1. sinoite (Si2N2O), (0 1 0) surface, 5.5 Å thick: HSE06@PBE calculated min. direct gap 4.241 eV
2. ZnSiS3 [Cc], (010) surface, 5.6 Å film: GGA-PBE calculated min. direct gap 1.757 eV
3. (11-20) MgIn2TiN4 surface [#187], 7.0 Å thick: GGA-PBE calculated min. direct gap 0.858 eV
4. (0 1 0) InGa4P5 surface [#8], 7.8 Å thick: GGA-PBEsol calculated min. direct gap 1.344 eV
5. SnGeSeTe [#6], sheet, layer count 2: rev-vdW-DF2 (remark: doubtful: the gap is so narrow that the bands may be crossed or inverted) calculated min. direct gap 0.377 eV
6. AsPTe3 [#12], sheet, layer count 3: optB86b-vdW calculated min. direct gap 0.565 eV
7. (1 0 0) Al5P4As surface [#44], 7.8 Å thick: HSE06@PBE calculated min. direct gap 2.203 eV
8. (1 0 0) In3PAs2 surface [#44], 8.5 Å thick: SCAN calculated min. direct gap 1.246 eV; vs measured: bulk In3PAs2 (alloy, F-43m): band gap = 0.7 eV (0 K, transmission edge and photoluminescence)
9. tungstenite (WS2) [#194], sheet, layer count 2: HSE06@PBE calculated min. direct gap 2.311 eV; vs measured: bulk WS2 (P63/mmc): smallest direct gap = 2.0 eV (300 K, A exciton transition energy, exciton binding not added)
10. CdCl2 [#166], sheet, number of layers: 1: HSE calculated min. direct gap 5.436 eV; vs measured: bulk CdCl2 (R-3m): band gap = 6.4 eV (single crystal, near-normal-incidence reflectance)
11. In2AlAs3 [#119]: GGA-PBE calculated min. direct gap 0.354 eV
12. (1 0 0) Sn2SSe surface [#31], 8.2 Å thick: RPBE calculated min. direct gap 1.061 eV
13. Mg4ZnO5 [C2/m], (100) surface, 12.9 Å film: SCAN calculated min. direct gap 0.475 eV
14. (0 1 0) ZnSnAsP surface [#9], 8.1 Å thick: HSE06@PBE calculated min. direct gap 1.589 eV
15. rock-salt CaSe [Fm-3m], (001) surface, 14.7 Å film: r²SCAN calculated min. direct gap 2.548 eV; vs measured: bulk CaSe (NaCl structure, Fm-3m): smallest direct gap = 4.9 eV (2 K, at X)
16. alpha-CuInSe2: HSE03 calculated min. direct gap 0.573 eV; vs measured: band gap = 1.01 eV (chalcopyrite, 300 K)
17. (1 1 0) beta-GaN surface, 8.0 Å thick: PBE+D3(BJ) calculated min. direct gap 1.502 eV; vs measured: bulk GaN (cubic, F-43m): band gap = 3.3 eV
18. (1 0 0) rutile HfO2 surface, 12.0 Å thick: PBE0@PBE calculated min. direct gap 6.744 eV; vs measured: bulk HfO2 (monoclinic, P21/c): smallest direct gap = 5.61 eV (powder, 300 K, diffuse reflectance)
19. (11-20) Sc2CSe surface [#166], 3.5 Å thick: revPBE calculated min. direct gap 1.716 eV
20. CdTe, (110) film, thickness of about 12 Å, with substitution of the outermost Te by Se: PBEsol+D3(BJ) calculated min. direct gap 0.989 eV
21. In2SeS [#160], sheet, layer count 3: PBE+D3(BJ) calculated min. direct gap 0.931 eV
22. (1 1 0) Sc3In2N5 surface [#139], 9.2 Å thick: r²SCAN calculated min. direct gap 1.038 eV
23. YLuO3 [#156]: HSE06@PBE calculated min. direct gap 5.960 eV
24. (0001) SiSn surface [#194], film thickness: 6.9 Å, termination: H: HSE06@PBE calculated min. direct gap 1.319 eV